Computed values

Within MS-B86bl, the point defect Pt_{Al} in purple plague (AuAl2) in Fm-3m, no. 225 (1 in 16) is found to have a density of electronic states g(E) within roughly 0.4 eV on either side of the Fermi level of 0.340 states/eV per atom.
Within PBEsol, a neutral N interstitial in HfZr3V2N6 in P-1 (24-atom cell) (remark: doubtful: it relaxed to a cell whose proportions differ from the given one's by over 8%) is found to have a density of electronic states g(E) within roughly 0.4 eV on either side of the Fermi level of 0.368 states/eV per atom.
Within r²SCAN, the point defect Sc_{i} (q = 0) in ScHfZr6 in Amm2, no. 38 (32-atom cell) is found to have a density of electronic states g(E) within roughly 0.4 eV on either side of the Fermi level of 0.969 states/eV per atom.
Within r²SCAN, Cu substituting for Pd (site 1 of 7) in Mo3Pd13 in Amm2 (1 in 26) is found to have a density of electronic states g(E) within roughly 0.4 eV on either side of the Fermi level of 0.829 states/eV per atom.
The point defect Na_{Zr} in B33 ZrAl (1 in 12) was studied in SG4, where its density of electronic states g(E) within roughly 0.4 eV on either side of the Fermi level equals 0.760 states/eV per atom.
Within mBEEF, Ag7Al in P-1, no. 2 is found to have a density of electronic states g(E) within roughly 0.4 eV on either side of the Fermi level of 0.266 states/eV per atom.
Within r²SCAN, Mn substituting for Cr in Cr2Rh in Fd-3m (1 in 16) is found to have a density of electronic states g(E) within roughly 0.4 eV on either side of the Fermi level of 0.835 states/eV per atom.
Within r²SCAN, the point defect Re_{Mn} (site 2 of 3) in TaMn5Al4 in P4/mmm, no. 123 (1 in 20) (remark: doubtful: the cells may be in different spin or electronic states, so their differences needn't come from the stated change) is found to have a density of electronic states g(E) within roughly 0.4 eV on either side of the Fermi level of 0.602 states/eV per atom, a spin polarization ratio near the Fermi energy of -24.76 % and a net spin magnetization integrated over the cell of 51 μB.
Within HSEsol, Pt7Cu2 in P-31m, no. 162 is found to have a density of electronic states g(E) within roughly 0.4 eV on either side of the Fermi level of 0.667 states/eV per atom.
Ti2Co3NiAl10 in Amm2, no. 38 was studied in HSE06, where its density of electronic states g(E) within roughly 0.4 eV on either side of the Fermi level equals 0.285 states/eV per atom and its ΔE_mix vs. I4/mmm TiNi2Al5 and I4/mmm TiCo2Al5 equals 7.384 meV per atom.
The point defect Mo_{Rh} in VRh3 in Pm-3m, no. 221 (1 in 24) was studied in WC, where its density of electronic states g(E) within roughly 0.4 eV on either side of the Fermi level equals 0.792 states/eV per atom.
Within PBEsol, Nb4Co3Ni3Al2 in Pm, no. 6 is found to have a density of electronic states g(E) within roughly 0.4 eV on either side of the Fermi level of 1.177 states/eV per atom, a Hill shear modulus of 101.3 GPa, a Hill-averaged Young's modulus of 262.8 GPa, a highest Gamma-point phonon wavenumber of the calculated cell of 445.4 cm^-1, an isotropic Poisson ratio (VRH) of 0.297 and a polycrystalline longitudinal elastic wave velocity vl of 6.499 km/s.
Cu8In3Sn in Cm, no. 8 was studied in PBEsol+D3(BJ), where its density of electronic states g(E) within roughly 0.4 eV on either side of the Fermi level equals 0.229 states/eV per atom.
The point defect H_{i} (q = 0) in Ag3In7Sn2 in P3m1, no. 156 (36-atom cell) was studied in r²SCAN, where its density of electronic states g(E) within roughly 0.4 eV on either side of the Fermi level equals 0.365 states/eV per atom.
The point defect Mn_{V} in VPd2Cu in Fmmm, no. 69 (1 in 8) was studied in r²SCAN, where its density of electronic states g(E) within roughly 0.4 eV on either side of the Fermi level equals 0.655 states/eV per atom, its spin polarization ratio near the Fermi energy equals -5.57 %, its net spin magnetization integrated over the cell equals 2.097 μB and its largest local magnetic moment (spin contribution) equals 4.194 μB.
Within r²SCAN+D3(BJ), the point defect I_{S} (site 4 of 4) in 6R-tantalum(IV) sulfide (1 in 16) is found to have a density of electronic states g(E) within roughly 0.4 eV on either side of the Fermi level of 0.528 states/eV per atom.
perovskite Ti3AlC was studied in HSE06, where its density of electronic states g(E) within roughly 0.4 eV on either side of the Fermi level equals 0.458 states/eV per atom.
Within HSE06, a neutral Pt-on-Cu antisite (site 4 of 4) in Pt2AuCu9 in P4/mmm (48-atom cell) is found to have a density of electronic states g(E) within roughly 0.4 eV on either side of the Fermi level of 0.221 states/eV per atom.
When Mn3Sn (P63/mmc) is measured, the ordered moment is 3 μB (for Mn, by neutron diffraction). Within PBEsol, Mn3Sn in P63/mmc, no. 194 is found to have a density of electronic states g(E) within roughly 0.4 eV on either side of the Fermi level of 1.249 states/eV per atom, a spin polarization ratio near the Fermi energy of 31.88 % and a largest local magnetic moment (spin contribution) of 1.647 μB.
Within r²SCAN, the point defect Cu_{Al} (6-fold site) in δ-Al3Ni2 (1 in 18) is found to have a density of electronic states g(E) within roughly 0.4 eV on either side of the Fermi level of 0.318 states/eV per atom.
Within LDA, the point defect Mo_{Ti} (q = 0) (next to 3 Ge, 1 Mo and 2 Si) in Ti5Mo5Ge3Si3 in Cm, no. 8 (32-atom cell) is found to have a density of electronic states g(E) within roughly 0.4 eV on either side of the Fermi level of 0.634 states/eV per atom.
The point defect V_{C} (q = 0) in ZrNbAlC in P-6m2, no. 187 (32-atom cell) was studied in r²SCAN+rVV10, where its density of electronic states g(E) within roughly 0.4 eV on either side of the Fermi level equals 0.459 states/eV per atom.
La2InGa in P4/mmm, no. 123 was studied in PBEsol, where its density of electronic states g(E) within roughly 0.4 eV on either side of the Fermi level equals 0.711 states/eV per atom.
Within r²SCAN, a neutral Mg-on-Zn antisite in Mg5Zn in R32 (48-atom cell) (remark: doubtful) is found to have a density of electronic states g(E) within roughly 0.4 eV on either side of the Fermi level of 0.308 states/eV per atom.
The point defect V_{Ru} (q = 0) in Zr6RuIn in R-3, no. 148 (32-atom cell) was studied in optB88-vdW, where its density of electronic states g(E) within roughly 0.4 eV on either side of the Fermi level equals 1.053 states/eV per atom.
Within LDA, Hf substituting for Ca (next to 3 Ir and 10 Sn) in Ca2RuIrSn4 in Amm2 (1 in 8) is found to have a density of electronic states g(E) within roughly 0.4 eV on either side of the Fermi level of 0.470 states/eV per atom.
TiSn3S6Te2 in P3m1, no. 156 was studied in r²SCAN+D3(BJ), where its density of electronic states g(E) within roughly 0.4 eV on either side of the Fermi level equals 0.256 states/eV per atom.
The point defect V_{Au} (q = 0) in NaAuGe in Imm2, no. 44 (24-atom cell) was studied in PBEsol, where its density of electronic states g(E) within roughly 0.4 eV on either side of the Fermi level equals 0.296 states/eV per atom.
Within PBEsol, Ir substituting for Pt in CrPt4PdP in P4/mmm (1 in 16) is found to have a density of electronic states g(E) within roughly 0.4 eV on either side of the Fermi level of 0.705 states/eV per atom, a spin polarization ratio near the Fermi energy of 72.40 %, a net spin magnetization integrated over the cell of 12.04 μB and a largest local magnetic moment (spin contribution) of 2.995 μB.
The point defect Si_{Bi} in Ag2SnBiTe4 in P2/m, no. 10 (1 in 4) was studied in r²SCAN (remark: doubtful), where its density of electronic states g(E) within roughly 0.4 eV on either side of the Fermi level equals 0.288 states/eV per atom.
The point defect Bi_{Si} in Hf2IrSi2 in C2/m, no. 12 (1 in 12) was studied in r²SCAN, where its density of electronic states g(E) within roughly 0.4 eV on either side of the Fermi level equals 0.331 states/eV per atom.
TaPtGe in P21/m, no. 11 was studied in PBEsol, where its density of electronic states g(E) within roughly 0.4 eV on either side of the Fermi level equals 0.370 states/eV per atom, its Hill shear modulus equals 78.62 GPa, its Hill-averaged Young's modulus equals 208.5 GPa, its isotropic Poisson ratio (VRH) equals 0.326, its polycrystalline longitudinal elastic wave velocity vl equals 4.417 km/s and its isotropic aggregate VS equals 2.245 km/s.